Calculated properties

Co6H [P-3m1]
functional: r2SCAN
shear modulus G: 106 GPa
tensile modulus: 271 GPa

marcasite chromium diantimonide
functional: r2SCAN
volume per atom: 23.4 Å³ per atom
expt.: volume = 22.59 Å³/atom (diffraction)

2H β-gallium(II) selenide
functional: optB88-vdW
formation energy per atom: -0.58 eV atom⁻¹
expt.: GaSe (P-6m2): formation enthalpy = -159 kJ/mol, or -0.824 eV/atom (298 K)

Cu24P7NSe16S16 [Cm]
functional: HSEsol
theoretical band-gap energy: 0.99 eV

ferrous oxide [C2/c]
functional: r2SCAN+U
max. atomic moment: 3.39 μB
μ_0M_s: 0.00 T
energy gain of the FM state over the most stable alternative spin configuration: -52 meV per magnetic atom
expt.: FeO (Fm-3m): ordered moment = 4.03 μB (for Fe, for the composition Fe₀.₉₉O, at 8 K, by neutron diffraction, on a powder)

Li5SbO5 [C2/m]
functional: r2SCAN+rVV10
formation energy per atom: -2.07 eV atom⁻¹

NiIrP [Pnma]
functional: r2SCAN
area-weighted mean surface energy from the Wulff construction: 1.615 J/m²
proportion of the equilibrium particle surface occupied by the dominant facet type: 27 %
flatness of the equilibrium crystal shape: 1.03
elongation of the equilibrium morphology: 1.02
Wadell sphericity of the Wulff polyhedron: 0.96
formation energy of a 5 nm nanoparticle: -0.270 eV atom⁻¹

fcc iron [Fm-3m]
functional: r2SCAN
volume per atom: 12.1 Å³ per atom
expt.: volume = 11.89 Å³/atom (diffraction)

KCu2NbS4 [Ama2]
functional: r2SCAN
shear modulus G: 11 GPa
tensile modulus: 28 GPa

ZnIn2GeP4 [I-42m]
functional: r2SCAN
theoretical band-gap energy: 1.24 eV

GdGa [Cmcm]
functional: r2SCAN
volume per atom: 24.4 Å³ per atom

Ca2RuZn3 [R-3m], (01-12) slab
functional: r2SCAN
surface energy σ: 1.01 J/m²